| compound | space group | case | theory | result | measured |
|---|---|---|---|---|---|
| orthorhombic Fe2YO | Imma, No. 74 | uniaxial [010] strain of -1.5%, laterally clamped | DFT-PBEsol | magnetic moment 0.15 μB per atom | - |
| tetragonal LaBi2O4I | P4/mmm, No. 123 | - | MACE-MPA-0 (machine-learned potential) | formation energy -2.07 eV per atom | - |
| triclinic C8H6N2O2Se4 | P-1, No. 2 | (100) biaxial strain, ε = +0.8% | HSE06+D3(BJ) | calculated band gap 1.34 eV | - |
| LaTaN2O | Fmmm | -1.5% biaxial strain in the (001) plane | DFT-HSE06 | calculated band gap 1.68 eV | unstrained LaTaN2O (monoclinic perovskite, C2/m): band gap 1.95 eV (powder, UV-vis diffuse reflectance) |
| orthorhombic Hf4TiMo | Amm2, No. 38 | - | HSE12s | volume 20.6 Å³ per atom | - |
| monoclinic ordered KZr0.5Ti0.5O3 | Cm, No. 8 | under uniaxial strain of +1.6% in the [100] direction | r2SCAN+rVV10 | calculated band gap 2.61 eV | - |
| orthorhombic CrMn3Ni2 | Amm2, No. 38 | - | DFT-PBEsol | density of states within about 0.2 eV of the Fermi level 1.326 states/eV per atom | - |
| tetragonal RuCo2CuAl4 | I4/mmm, No. 139 | (001) biaxial strain, ε = +1.5% | DFT-PBEsol | density of states within about 0.2 eV of the Fermi level 0.485 states/eV per atom; energy relative to the unstrained cell 3.620 meV/atom; mean in-plane stress, positive in tension 2.843 GPa | - |
| monoclinic ordered Zr0.5Ti0.5N | C2, No. 5 | (010) biaxial strain, ε = -3% | DFT-PBEsol | volume 10.2 Å³ per atom | - |
| monoclinic tetrabromomethane | - | at p = 8 GPa | vdW-DF2 | calculated band gap 2.21 eV | - |
| Hf3TiN2 | Amm2 | -1% biaxial strain in the (001) plane | PET-OMAD-S (machine-learned potential) | energy relative to the unstrained cell 3.275 meV/atom; mean in-plane stress, positive in tension -3.621 GPa | - |
| tetragonal Hg3Sn2Se5 | I4/mmm, No. 139 | - | PET-OMat-S (machine-learned potential) | volume 25.7 Å³ per atom | - |